First-principles data

| Crystal | Symmetry | System | expt. | Method | Result |
|---|---|---|---|---|---|
| CuCd2GaS4 | I-42m | -1.2% biaxial strain in the (100) plane | - | PBE | cell volume per atom 22 Å^3/atom |
| ScNbO4 | P-4m2 | - | ScNbO4 (monoclinic wolframite-type, P2/c): band gap = 4.8 eV (powder, UV-vis diffuse reflectance) | GW (G0W0@PBE) | computed minimum direct energy gap 3.246 eV |
| Al8ZrSr | C2/m, #12 | - | - | PBEsol | heat of formation -0.1 eV/atom |
| Mn2Co3Pt3 | P-4m2 | - | - | MACE-MPA-0 (machine-learned potential) | lowest q = 0 optical phonon frequency ν_opt (minus sign if imaginary) 88.02 1/cm |